Simulation summary

Q: What does r2SCAN+SOC give for CaScCu2Pb2 (P-3m1, trigonal)?
A: The volume is 22 Å³ per atom.

Task: estimate the r2SCAN meta-GGA result for SbGa2NAs2 (Imm2, orthorhombic).
Answer: volume 21 Å³ per atom

Task: estimate the HSE06 hybrid DFT result for SrYAgS2Se (Cmcm, orthorhombic).
Answer: volume 24 Å³ per atom

Task: estimate the r2SCAN meta-GGA result for YScAlN3 (C2/m).
Answer: volume 11 Å³ per atom

Q: What does r2SCAN+SOC give for Au5Cu (P-62m, hexagonal)?
A: The volume is 17 Å³ per atom.

Q: What does MACE-MPA-0 (machine-learned potential) give for Mo3Al5 (Fmm2, orthorhombic)?
A: The volume is 15 Å³ per atom.

Task: estimate the MACE-MPA-0+D3(BJ) (machine-learned potential) result for Sr2Li2HfSe5 (C2/m, monoclinic).
Answer: volume 24 Å³ per atom

Q: What does DFT (PBEsol) give for MgZrN2 (R-3m, rhombohedral)?
A: The volume is 11 Å³ per atom.

Task: estimate the OFR2 result for bixbyite aluminum(III) oxide (Ia-3, cubic).
Answer: volume 9 Å³ per atom
As measured, Al2O3 (R-3c) has a volume of 8.47 Å³/atom (diffraction).

Task: estimate the EAM (force field) result for Zr2Fe2Al (Immm) (-3% uniaxial strain along [100]).
Answer: volume 17 Å³ per atom

Task: estimate the DFT (PBEsol) result for CsH2As (C2, monoclinic).
Answer: volume 22 Å³ per atom

Task: estimate the DFT (PBEsol) result for Mg3S2Se (Cc, monoclinic).
Answer: volume 24 Å³ per atom

Task: estimate the r2SCAN+SOC result for Hf2Mo (I4/mmm).
Answer: volume 20 Å³ per atom

Q: What does DFT (PBEsol) give for europium dicarbide (I4/mmm, tetragonal) ((001) biaxial strain, ε = +1%)?
A: The volume is 16 Å³ per atom.
Measurements on unstrained EuC2 (C2/c) find a volume of 18.70 Å³/atom (298 K, diffraction).

Task: estimate the SCAN+rVV10 result for ScB3N4 (Pm, monoclinic).
Answer: volume 8 Å³ per atom

Q: What does GAM give for BaMgGe (Pnma, orthorhombic) (remark: doubtful: it relaxed to a cell whose proportions differ from the given one's by over 8%)?
A: The volume is 30 Å³ per atom.
In the lab, BaMgGe (P4/nmm) shows a volume of 28.42 Å³/atom (diffraction).

Task: estimate the r2SCAN-L result for SrAu2GaSn (Imm2, orthorhombic).
Answer: volume 24 Å³ per atom

Task: estimate the PET-OMAD-S+D3(BJ) (machine-learned potential) result for zinc monosulfide (P3m1, trigonal) ((10-10) biaxial strain, ε = -1.5%).
Answer: volume 18 Å³ per atom
As measured, unstrained ZnS (4-layer polytype, P63mc) has a volume of 19.81 Å³/atom (diffraction).

Q: What does DFT (PBEsol) give for Nb2Ni3 (Immm, orthorhombic)?
A: The volume is 13 Å³ per atom.

Q: What does optB86b-vdW give for Sb2S2Se (R-3m) (-1.5% biaxial strain in the (0001) plane)?
A: The volume is 25 Å³ per atom.

Task: estimate the SOGGA result for Ir2ZnGe (Fm-3m, cubic).
Answer: volume 14 Å³ per atom

Q: What does rVV10 give for Hf3SeS4Te (P1, triclinic)?
A: The volume is 25 Å³ per atom.

Task: estimate the rMS-RPBEl result for hafnium(IV) sulfide (Pca21, orthorhombic).
Answer: volume 20 Å³ per atom

Q: What does rev-vdW-DF2 give for Ag2CuAl (P4/mmm, tetragonal)?
A: The volume is 15 Å³ per atom.